r²SCAN+SOC run on Au₂AgInSb (P3m1), Ag_Sb⁰, 30-atom simulation cell finished: density of states within about 0.4 eV of the Fermi energy = 0.337 states/eV per atom
PBEsol+DMFT run on Ni₅GaSe₂ (I4/mmm), nanosheet, 2L finished: calculated E_gap = 0.00 eV
DFT-LDA run on Ga₄BP₄Sb (112̄0) (R3m), thickness t = 7.6 Å finished: ionization energy = 5.00 eV
GGA-PBEsol run on Mg₄Ir₂GeSi (112̄0) (P6̄m2), thickness t = 6.3 Å finished: WF = 4.15 eV
PET-OMat-S (machine-learned potential) run on AlB₂P₃ (P3m1), Al_P⁰ (site 4 of 6), 36-atom supercell, elemental reference states finished: ΔEf = 1.90 eV
rVV10 run on MgBrAt (C2/m), sheet, 1 layer finished: electron affinity (EA) = 3.10 eV
GGA-PBEsol run on TiAg4 (Immm) (remark: doubtful: it relaxed to a cell whose proportions differ from the given one's by over 8%) finished: θD from the mean sound velocity = 277.4 K
rev-vdW-DF2 run on 1T-ZrTe2 (P-3m1), Sc substituting for Zr, 1 in 9 finished: substitutional energy = -0.34 eV
GGA-PBEsol run on Sr₆RhSb₂ (P6̄2m) finished: stiffness matrix element C33 = 54.35 GPa, stiffness matrix element C44 = 14.63 GPa, isotropic Poisson ratio (VRH) = 0.294, longitudinal wave speed cL in a polycrystal = 3.344 km/s, vt (polycrystal) = 1.807 km/s, θD from the mean sound velocity = 186.1 K
HSEsol run on CsY₂TlSe₄ (112̄0) (P6̄m2), thickness t = 8.3 Å finished: electron affinity (EA) = 2.15 eV
r²SCAN run on BaMgGa (P4/nmm), Ca_Mg, 1-in-8 replacement finished: density of states within about 0.4 eV of the Fermi energy = 0.738 states/eV per atom
r²SCAN+SOC run on YSc₂Zn (P4mm), V_Zn⁰, 32-atom supercell, elemental reference states (remark: doubtful: it includes the strain energy of another functional's geometry) finished: ΔEf = 1.55 eV
PET-OMat-S (machine-learned potential) run on KNaTeBr₆ (P312) (remark: without LO-TO splitting) finished: highest phonon wavenumber at q = 0 (without LO–TO splitting) = 191 1/cm
r²SCAN run on La₄In₃ (112̄0) (R3̄), thickness t = 14.6 Å finished: WF = 2.66 eV
r²SCAN run on In₃Se₂ (Fdd2) finished: calculated E_gap = 0.00 eV
N12 run on RbInBiH (R3m), neutral H vacancy, 32-atom cell (remark: doubtful) finished: total magnetization of the cell = 0.001 Bohr magnetons, maximum site-projected spin moment = 0.000 Bohr magnetons
GGA-PBEsol run on Ga₄AlAs₅ (100) (Imm2), thickness t = 4.0 Å finished: ionization energy = 5.33 eV
GGA-PBEsol run on HfZr₅In₆ (001) (Immm), thickness t = 13.2 Å finished: E_surf = 1.36 J/m^2
WC run on Ti₆Bi₂As (P31m) finished: density of states within about 0.4 eV of the Fermi energy = 0.986 states/eV per atom
r²SCAN run on ZnP2 (Pna21), Sn substituting for P (site 1 of 2), 1 in 16 (remark: doubtful) finished: total magnetization of the cell = 0.111 Bohr magnetons, maximum site-projected spin moment = 0.018 Bohr magnetons
r²SCAN+rVV10 run on K₂PbHgCl₆ (R3), Sr_K (site 2 of 2), 1-in-6 replacement (remark: doubtful: it includes the strain energy of another functional's geometry) finished: substitutional energy = -1.65 eV
HSE run on Rh₃CoNi₃Al₇ (P1), Ni_Al⁰ (site 4 of 7), 28-atom simulation cell finished: density of states within about 0.4 eV of the Fermi energy = 0.319 states/eV per atom
r²SCAN run on cotunnite-type CaF₂, W_Ca, 1-in-8 replacement finished: substitutional energy = 10.18 eV
HISS run on Sc₅In₂Al (100) (I4/mmm), thickness t = 8.9 Å finished: WF = 3.55 eV
MACE-MPA-0 (machine-learned potential) run on HfTaTi2Se8 (Cm), neutral Se interstitial, 36-atom cell, from the pure elements (remark: doubtful: it includes the strain energy of another functional's geometry) finished: ΔEf = 2.11 eV
GGA-PBEsol run on Mn2Fe3Co6Ge (Immm) finished: atomic volume = 11.2 Å³/atom
rev-vdW-DF2 run on rhombohedral Bi₂Se₃ (R3̄m) finished: calculated widest DOS gap near the Fermi level EF = 0.335 eV, calculated occupied-unoccupied gap = 0.335 eV [lab value: band gap = 0.2 eV (trigonal layered, optical measurement)]
PET-MAD-S 1.6 (machine-learned potential) run on Pd₄CuIn (C2/m), V_Pd⁰ (next to 3 Cu, 2 In and 7 Pd), 36-atom supercell, elemental reference states finished: ΔEf = 1.24 eV
r²SCAN run on Hf₃Ta₂NbN₆ (P3m1), V_Hf⁰ (site 2 of 3), 48-atom supercell, elemental reference states (remark: doubtful) finished: ΔEf = 2.30 eV
vdW-DF-C09 run on Ba₂AuCuAs₂ (112̄0) (P6̄m2), thickness t = 8.8 Å finished: ionization energy = 3.10 eV
GGA-PBEsol run on MgPbSnS₃ (P3m1) finished: E_f = -0.79 eV/atom
r²SCAN run on RuIr₃ (I4/mmm), Fe_Ir (site 2 of 2), 1-in-24 replacement (remark: doubtful) finished: total magnetization of the cell = 2.915 Bohr magnetons